Ba2YGaTe5 (Cmc21) by PBE0 -> formation energy -1.55 eV per atom
Y2Fe14B (P42/mnm) by r2SCAN+D3 -> lattice constant a 8.696 Å, lattice constant c 11.930 Å [experimental value: a = 8.757, c = 12.026 Å (tetragonal)]
gamma′-trinickel aluminide by LAK -> formation energy -0.35 eV per atom [experimental value: formation enthalpy -153 kJ/mol (298 K, Knudsen effusion mass spectrometry)]
Hf2Au (I4/mmm) by LDA -> lattice constant a 3.182 Å, lattice constant c 11.417 Å [experimental value: a = 3.231, c = 11.606 Å (C11b)]
C11b Hf2Cu by PET-MAD (a learned potential that was trained on r2SCAN), at its own relaxed structure and not DFT's -> formation energy -0.15 eV per atom
B1 rubidium chloride by HSE06 -> theoretical least direct gap 6.18 eV [experimental value: band gap 8.2 eV (NaCl type)]
YAuGe (P63mc) by HSEsol -> lattice constant a 4.404 Å, lattice constant c 7.221 Å [experimental value: a = 4.406, c = 7.301 Å (single crystal, 295 K, single-crystal X-ray diffraction)]
Ca3Cr2Si3O12 (Ia-3d) by rev-vdW-DF2 (remark: in its own antiferromagnetic order) -> net magnetic moment 0.00 μB per atom